compound; space group; system; theory; remark; result; experiment
rhombohedral PdSnBi; R3̄m; -; HSE06+D3(BJ); -; calculated band gap 0.00 eV; -
orthorhombic BaCu₂SiSe₄; I222; +0.8% uniaxial deformation along [100]; DFT (r2SCAN); -; "energy relative to the unstrained cell 0.328 meV/atom; uniaxial stress, positive in tension 0.548 GPa"; -
monoclinic Fe₂Pt₂Ni₇; C2/m; -; DFT (r2SCAN); doubtful: it includes the strain energy of another functional's geometry; energy of formation -0.09 eV per atom; -
V2Sn3S10; C2/m; -; rVV10; -; energy of formation -0.61 eV per atom; -
orthorhombic SrTaNO₂; Ima2; biaxial ε∥ = -1.5%, (001) plane; DFT-PBEsol; -; "energy relative to the unstrained cell 8.666 meV/atom; mean in-plane stress, positive in tension -6.854 GPa"; -
cubic Zr₃TiS₈; P4̄3m; -; hybrid DFT (HSE06); -; calculated smallest direct gap 1.521 eV; -
CrNi2; Pnma; -; DFT (r2SCAN); -; elastic Debye temperature 504.3 K; -
tetragonal Ti₃Mo₂Cu; P4/mmm; -; rev-vdW-DF2; -; calculated band gap 0.00 eV; -
VPt3; Pm-3m; +3% biaxial strain in the (001) plane, other dimensions held; LDA (VWN); doubtful; mean Fermi velocity 2.312 10⁵ m/s; -
FrCsAu6Se4; C2/m; +2.4% biaxial strain in the (010) plane; DFT-PBEsol; -; "hole mass (harmonic mean over directions) 0.406 m_e; energy relative to the unstrained cell 1.898 meV/atom; mean in-plane stress, positive in tension 0.412 GPa"; -
orthorhombic FeSn₂; Fddd; AFM, alternating (001) planes; hybrid DFT (HSE06); -; "density of states within about 0.4 eV of the Fermi level 0.376 states/eV per atom; largest spin moment on one atom 2.972 μB; energy relative to the ferromagnetic start 82.86 meV per Fe atom"; FeSn2 (I4/mcm): ordered moment 1.7 μB (for Fe, at 5 K)
rhombohedral Rb₃SbF₆; R3; biaxial ε∥ = +2%, (0001) plane; PBEsol+D3(BJ); doubtful; hole mass (harmonic mean over directions) 6.914 m_e; -